Computed values

When a substitutional P impurity at the O site (4-fold site) in LiMgO₄V [Cmcm] (on 1 of 16 sublattice sites) is calculated with DFT-PBE, the length of lattice vector a is 5.891 Å, the b is 8.731 Å, the c-axis length is 6.359 Å, the mean dopant–nearest-neighbour distance is 2.199 Å and the relative change in volume per atom is 5.714 %. When a substitutional P impurity at the O site (next to 1 Si) in sillimanite (Al₂O₅Si) (on 1 of 20 sublattice sites) is calculated with DFT (r2SCAN), the length of lattice vector a is 7.779 Å, the b is 5.824 Å, the c-axis length is 7.697 Å, the mean dopant–nearest-neighbour distance is 2.090 Å and the relative change in volume per atom is 5.073 %. When beta-NOTa is calculated with DFT (LDA), the length of lattice vector a is 4.921 Å, the b is 4.995 Å, the c-axis length is 5.139 Å, the D_calc is 11.26 g/cm3, the mean NN distance is 2.011 Å and the angle between the a and c axes of the conventional cell is 99.91 °. Experiment gives it a = 4.967, b = 5.035, c = 5.183 Å (baddeleyite (monoclinic), 300 K, powder XRD, on the paper's own axes). When Si substituting for Sb in GaAlSbAs [R3m] (1 in 7) is calculated with DFT (r2SCAN), the length of lattice vector a is 4.130 Å, the c-axis length is 20.55 Å, the average of the 4 shortest interatomic distances from the doping site is 2.405 Å and the relative change in volume per atom is -2.096 %. We ran DFT-PBE on Ru2NiSi6 [Immm] and found that its length of lattice vector a is 3.850 Å, its b is 6.030 Å, its c-axis length is 11.14 Å, its D_calc is 5.514 g/cm3, its mean NN distance is 2.351 Å and its shortest interatomic contact is 2.301 Å. We ran DFT-PBE on BaOSeZn [Pm] and found that its length of lattice vector a is 7.223 Å, its b is 3.843 Å, its c-axis length is 13.37 Å, its D_calc is 5.335 g/cm3, its mean NN distance is 2.270 Å and its angle between the a and c axes of the conventional cell is 92.92 °. When Al₂B₃P₅ [Cm] is calculated with DFT-PBEsol, the length of lattice vector a is 11.63 Å, the b is 3.414 Å and the c-axis length is 8.501 Å. We ran DFT (r2SCAN) on a substitutional N impurity at the O site in B4 MgO (2.78% N substitution) and found that its length of lattice vector a is 3.302 Å, its c-axis length is 5.009 Å, its average of the 4 shortest interatomic distances from the doping site is 2.048 Å and its relative change in volume per atom is 0.305 %. We ran DFT-PBEsol on ordered In₀.₅Ga₀.₅N [P3m1] and found that its length of lattice vector a is 3.354 Å and its c-axis length is 22.01 Å. We ran DFT-PBE on a substitutional Bi impurity at the As site (next to 4 Ga) in AlAs₂Ga₂N [Imm2] (on 1 of 10 sublattice sites) and found that its length of lattice vector a is 3.747 Å, its b is 3.879 Å, its c-axis length is 15.82 Å, its average of the 4 shortest interatomic distances from the doping site is 2.636 Å and its relative change in volume per atom is 2.417 %. We ran DFT (r2SCAN) on a substitutional Al impurity at the Sn site (next to 6 Ag and 3 Sc) in AgScSn [P31m] (on 1 of 9 sublattice sites) and found that its length of lattice vector a is 7.129 Å, its c-axis length is 4.296 Å, its average of the 9 shortest interatomic distances from the doping site is 2.766 Å and its relative change in volume per atom is -1.397 %. We ran DFT-PBEsol on B₄Cr [Immm] and found that its length of lattice vector a is 2.829 Å, its b is 4.710 Å, its c-axis length is 5.464 Å, its D_calc is 4.344 g/cm3, its mean NN distance is 1.795 Å and its shortest interatomic contact is 1.723 Å. Experiment gives it a = 2.872, b = 4.748, c = 5.486 Å (293 K, diffraction, on the paper's own axes). Experiment gives B4Cr (Pnnm) a density of 4.25 g/cm³ (theoretical density). We ran DFT-PBE on CdP₂Sn [R3m] and found that its length of lattice vector a is 4.228 Å and its c-axis length is 20.55 Å. When O substituting for N (site 1 of 8) in Ge2SiN4 [Pm] (1 in 16) is calculated with DFT (LDA), the length of lattice vector a is 8.041 Å, the b is 3.005 Å, the c-axis length is 7.914 Å, the average of the 3 shortest interatomic distances from the doping site is 1.879 Å and the relative change in volume per atom is 1.661 %. When Fe₂GdGe₂ [I4/mmm] is calculated with DFT-PBEsol, the length of lattice vector a is 3.985 Å, the c-axis length is 9.860 Å, the D_calc is 8.786 g/cm3, the mean NN distance is 2.466 Å and the shortest interatomic contact is 2.307 Å. Experimentally, Fe2GdGe2 (I4/mmm) has a = 3.989 Å (ThCr2Si2 type, powder, X-ray diffraction). We ran DFT-PBE on cubic F₃KMn and found that its length of lattice vector a is 4.248 Å, its D_calc is 3.271 g/cm3, its mean NN distance is 2.300 Å and its mean separation ⟨d⟩ between potassium and its 12 closest neighbors is 3.004 Å. Experiment gives it a = 4.189 Å (298 K, diffraction) and a density of 3.38 g/cm³ (perovskite, X-ray density). We ran DFT-PBEsol on ordered Mg₀.₇₅Cd₀.₂₅F₂ [Cmmm] and found that its length of lattice vector a is 6.685 Å, its b is 6.769 Å, its c-axis length is 6.350 Å, its D_calc is 3.899 g/cm3, its mean NN distance is 2.011 Å and its mean separation ⟨d⟩ between fluorine and its 3 closest neighbors is 2.060 Å. When β-AsLiSe₂ is calculated with DFT-PBE, the length of lattice vector a is 12.56 Å, the b is 5.555 Å, the c-axis length is 5.618 Å, the D_calc is 4.403 g/cm3, the mean NN distance is 2.498 Å and the angle between the a and c axes of the conventional cell is 112.6 °. When O₆PbSnSrTi [P4mm] is calculated with DFT-PBEsol, the length of lattice vector a is 3.985 Å, the c-axis length is 8.068 Å, the D_calc is 7.224 g/cm3, the mean NN distance is 2.097 Å and the mean separation ⟨d⟩ between tin and its 5 closest neighbors is 2.015 Å. When GaInSb2 [Cm] is calculated with DFT (r2SCAN), the length of lattice vector a is 6.360 Å, the b is 5.762 Å, the c-axis length is 6.527 Å, the D_calc is 6.940 g/cm3, the mean NN distance is 2.861 Å and the mean separation ⟨d⟩ between indium and its 5 closest neighbors is 3.032 Å. When O substituting for N (site 1 of 2) in Sc2GaN3 [Immm] (1 in 15) is calculated with DFT-PBEsol, the length of lattice vector a is 3.109 Å, the b is 4.446 Å, the c-axis length is 9.270 Å, the average of the 6 shortest interatomic distances from the doping site is 2.265 Å and the relative change in volume per atom is -0.016 %. We ran DFT-PBE on BeMnTi₂ [Fm3̄m] and found that its length of lattice vector a is 5.933 Å, its D_calc is 5.079 g/cm3, its mean NN distance is 2.569 Å and its mean separation ⟨d⟩ between beryllium and its 8 closest neighbors is 2.569 Å. When Au₂CuSn₃ [R3̄c] is calculated with DFT-PBEsol, the length of lattice vector a is 7.432 Å and the c-axis length is 15.98 Å. When a substitutional Ni impurity at the Pd site in PdPt₅Si₃ [C2] (on 1 of 4 sublattice sites) is calculated with DFT-PBE, the length of lattice vector a is 12.71 Å, the b is 5.604 Å, the c-axis length is 4.098 Å, the average of the 10 shortest interatomic distances from the doping site is 2.671 Å and the relative change in volume per atom is -0.752 %.